First-principles data

Q: What does r2SCAN+rVV10 give for CdPbSSe (P-6m2) (remark: without LO-TO splitting)?
A: The highest zone-center phonon frequency is 243 cm⁻¹.

Task: estimate the DFT (PBEsol) result for CsOsF6 (caesium hexafluoroosmate(V)) (R-3m, No. 166) (remark: without LO-TO splitting).
Answer: highest zone-center phonon frequency 664 cm⁻¹

Q: What does rVV10 give for the indium gallium sulfide InGaS3 (Cmc2_1, No. 36) (uniaxial strain ε = -2% along [100]) (remark: without LO-TO splitting)?
A: The highest zone-center phonon frequency is 361 cm⁻¹.

Q: What does DFT (r2SCAN) give for RhNiAl2 (Fm-3m) (remark: without LO-TO splitting)?
A: The highest zone-center phonon frequency is 338 cm⁻¹.

Task: estimate the DFT (PBEsol) result for β-bismuth tetratitanate (under uniaxial strain of +1% in the [010] direction, other dimensions fixed) (remark: without LO-TO splitting).
Answer: highest zone-center phonon frequency 874 cm⁻¹

Q: What does hybrid DFT (HSE06) give for LiHSe (lithium hydroselenide) (Cc, No. 9) (uniaxial strain ε = -0.8% along [001]) (remark: without LO-TO splitting)?
A: The highest zone-center phonon frequency is 2391 cm⁻¹.

Task: estimate the DFT (PBEsol) result for the magnesium cadmium selenide Mg2Cd5Se7 (R3m, No. 160) (remark: without LO-TO splitting).
Answer: highest zone-center phonon frequency 307 cm⁻¹

Task: estimate the HSE06+D3(BJ) result for the hafnium telluride Hf3Te2 (I4/mmm, No. 139) (biaxial ε∥ = +1.5%, (001) plane) (remark: without LO-TO splitting).
Answer: highest zone-center phonon frequency 183 cm⁻¹

Q: What does PET-MAD-S 1.6 (machine-learned potential) give for the Mg-La compound Mg4La (I4/m, No. 87) (remark: without LO-TO splitting)?
A: The highest zone-center phonon frequency is 302 cm⁻¹.

Q: What does PBEsol+SOC give for K2H2Se (C2/c, No. 15) (remark: without LO-TO splitting)?
A: The highest zone-center phonon frequency is 3980 cm⁻¹.

Task: estimate the hybrid DFT (HSE06) result for the Cd-Mg-Cu compound CdMg2Cu2 (I4/mmm, No. 139) (remark: without LO-TO splitting).
Answer: highest zone-center phonon frequency 334 cm⁻¹

Q: What does DFT (r2SCAN) give for In5NP4 (R3m, No. 160) (remark: without LO-TO splitting)?
A: The highest zone-center phonon frequency is 507 cm⁻¹.

Task: estimate the MACE-MPA-0 (machine-learned potential) result for the titanium vanadium germanide TiVGe (I4/mmm, No. 139) (remark: without LO-TO splitting).
Answer: highest zone-center phonon frequency 274 cm⁻¹

Q: What does PBE0 give for the aluminum indium arsenide Al3In2As5 (Imm2, No. 44) (remark: without LO-TO splitting)?
A: The highest zone-center phonon frequency is 360 cm⁻¹.

Task: estimate the DFT (r2SCAN) result for the Ba-Y-Li-Ag compound Ba2Y2LiAg3 (I4mm, No. 107) (remark: without LO-TO splitting).
Answer: highest zone-center phonon frequency 295 cm⁻¹

Task: estimate the HSE06+D3(BJ) result for In2Ga2Se3Te (Cm) (remark: without LO-TO splitting).
Answer: highest zone-center phonon frequency 294 cm⁻¹

Task: estimate the DFT (LDA) result for the strontium lead chloride SrPbCl4 (P4/mmm, No. 123) (remark: without LO-TO splitting).
Answer: highest zone-center phonon frequency 217 cm⁻¹

Task: estimate the DFT (PBEsol) result for the Nb-W compound Nb3W5 (Pmm2, No. 25) (remark: without LO-TO splitting).
Answer: highest zone-center phonon frequency 280 cm⁻¹

Q: What does hybrid DFT (HSE06) give for Sr2NH (P-3m1) (on the lattice of Ba2NH) (remark: without LO-TO splitting)?
A: The highest zone-center phonon frequency is 573 cm⁻¹.

Q: What does DFT (r2SCAN) give for YCoSn2 (Cmcm) (remark: without LO-TO splitting)?
A: The highest zone-center phonon frequency is 205 cm⁻¹.

Q: What does EAM (force field) give for the Co-Ag-Cu compound CoAgCu3 (R3m, No. 160) (remark: without LO-TO splitting)?
A: The highest zone-center phonon frequency is 261 cm⁻¹.

Q: What does DFT (r2SCAN) give for NaLiCdTiO4 (I-4, No. 82) (biaxial ε∥ = -1.5%, (001) plane) (remark: without LO-TO splitting)?
A: The highest zone-center phonon frequency is 739 cm⁻¹.

Task: estimate the DFT (PBEsol) result for Ac4Se3STe2 (Cm) (remark: without LO-TO splitting).
Answer: highest zone-center phonon frequency 228 cm⁻¹

Task: estimate the hybrid DFT (HSE06) result for Ag2SnGeBr6 (R3, No. 146) (under uniaxial strain of -4.5% in the [0001] direction, other dimensions fixed) (remark: without LO-TO splitting).
Answer: highest zone-center phonon frequency 203 cm⁻¹

Q: What does DFT (r2SCAN) give for LaMnSbO6 (P312, No. 149) (biaxial ε∥ = -2%, (10-10) plane) (remark: without LO-TO splitting)?
A: The highest zone-center phonon frequency is 708 cm⁻¹.

Task: estimate the MACE-MPA-0 (machine-learned potential) result for the Ti-Au-Al compound TiAuAl (P-6m2, No. 187) (remark: without LO-TO splitting).
Answer: highest zone-center phonon frequency 314 cm⁻¹

Q: What does DFT (PBEsol) give for MgScNO (P4/mmm) (at 2.5 GPa) (remark: without LO-TO splitting)?
A: The highest zone-center phonon frequency is 550 cm⁻¹.

Task: estimate the DFT (r2SCAN) result for YNi2GeAs (I4mm, No. 107) (remark: without LO-TO splitting).
Answer: highest zone-center phonon frequency 265 cm⁻¹

Q: What does r2SCAN+D3(BJ) give for orthorhombic vanadia (Pmmn, No. 59) (biaxial ε∥ = -1.5%, (100) plane) (remark: without LO-TO splitting)?
A: The highest zone-center phonon frequency is 1046 cm⁻¹.
Measurements on unstrained V2O5 (layered V2O5 (PDF 41-1426), Pmmn) find a highest zone-centre phonon of 996 cm⁻¹ (powder, operando Raman spectroscopy).

Task: estimate the r2SCAN+D3(BJ) result for Ti3S5Se (Cm, No. 8) (remark: without LO-TO splitting).
Answer: highest zone-center phonon frequency 376 cm⁻¹

Q: What does rVV10 give for GaSeI (C2/m, No. 12) (remark: without LO-TO splitting)?
A: The highest zone-center phonon frequency is 259 cm⁻¹.

Q: What does optPBE-vdW give for the lanthanum copper arsenide LaCuAs (P6_3/mmc, No. 194) (remark: without LO-TO splitting)?
A: The highest zone-center phonon frequency is 224 cm⁻¹.